Calculated properties

| Crystal | Symmetry | Theory | Computed energy gap [eV] | measured |
|---|---|---|---|---|
| HfTe3O8 | Ia-3 | DFT-HSE06 | 5.32 | - |
| NaZn2GaTe4 | No. 82 | DFT-r2SCAN | 1.06 | - |
| tetragonal strontium nickel molybdate | - | DFT-HSE06 | 3.38 | Sr2NiMoO6 (I4/m): band gap 2.1 eV (nanostructure, optical absorption) |
| ZrOS | P213 | DFT-HSE06 | 3.52 | - |
| Si2ON2 | Cmc21 | DFT-HSE06 | 6.57 | - |
| Ba4Nb2O9 | P-3c1 | DD-r²SCANH with spin-orbit coupling | 6.05 | - |
| Tl2Ti2O5 | No. 12 | DFT-HSE06 | 3.26 | - |
| ordered ZnTe0.5S0.5 | No. 122 | DFT-HSE06 | 2.57 | ZnTe0.5S0.5 (alloy): band gap 2.36 eV |
| LiTaSe3 | C2 | r²SCAN+rVV10 | 0.62 | - |
| Cd3Se2S | No. 9 | DFT-HSE06 | 1.65 | - |
| Ag2HgGeTeSe3 | P1 | r²SCANh | 0.81 | - |
| Y3GaS6 | No. 36 | DD-r²SCANH with spin-orbit coupling | 3.49 | band gap 2.88 eV (powder, optical absorption edge) |
| Mg3Se2S | No. 9 | G0W0 with spin-orbit coupling | 4.75 | - |
| RbAlSiO4 | Pna21 | DD-RSH-CAM with spin-orbit coupling | 9.18 | - |
| KAu3Sn3 | No. 59 | DFT-r2SCAN | 0.00 | - |
| CuAu-type In0.5Ga0.5As | - | DD-r²SCANH with spin-orbit coupling | 0.60 | In0.5Ga0.5As (alloy, F-43m): band gap 0.72 eV (polycrystal, 300 K, direct, n = 5e16 to 2.5e18 cm-3, photoconductivity) |
| Na3Mg2SbS6 | No. 12 | G0W0 with spin-orbit coupling | 2.58 | - |
| ordered InSb0.5P0.5 | No. 115 | r²SCAN+rVV10 | 0.23 | - |
| ordered CdSe0.5S0.5 | No. 156 | DD-r²SCANH with spin-orbit coupling | 2.02 | - |
| Zn2In2S5 | No. 186 | r²SCAN+rVV10 | 0.38 | optical gap 2.65 eV (hexagonal, 77 K, from fundamental absorption edge) |
| Bi12GeO20 | I23 | DFT-HSE06 | 3.62 | band gap 3.25 eV (optical) |
| stannite Cu2HgGeS4 | I-42m | DFT-HSE06 | 1.18 | Cu2HgGeS4 (high-temperature orthorhombic, Pmn21): band gap 1.6 eV |
| potassium sulfhydrate | No. 11 | GW (G0W0 from r²SCAN) | 5.95 | - |
| hafnium tungstate | No. 15 | DFT-HSE06 | 4.66 | - |